compound & symmetry & system & theory & remark & result & measured \\
\hline
In2ScAlO6 & P-6m2 & - & PBEsol & - & Voigt–Reuss–Hill shear modulus 71.56 GPa; VRH-averaged elastic modulus E 189.4 GPa; elastic constant C11 274.6 GPa; elastic constant C12 161.1 GPa; elastic constant C13 115.0 GPa & - \\
tetragonal Al2Cu2Li & P4/nmm, No. 129 & - & r2SCAN & doubtful & DOS near EF (about ±0.2 eV) 0.383 states/eV per atom & - \\
hexagonal niobium monocarbide & P63mc, No. 186 & P = 10 GPa & PBEsol & - & cell volume per atom 12 Å^3/atom & NbC (Fm-3m) at ambient pressure: volume = 11.16 Å³/atom (diffraction) \\
tetragonal Ta2ZrHfO8 & P-4m2, No. 115 & - & PBE & - & formation energy per atom -2.9 eV/atom & - \\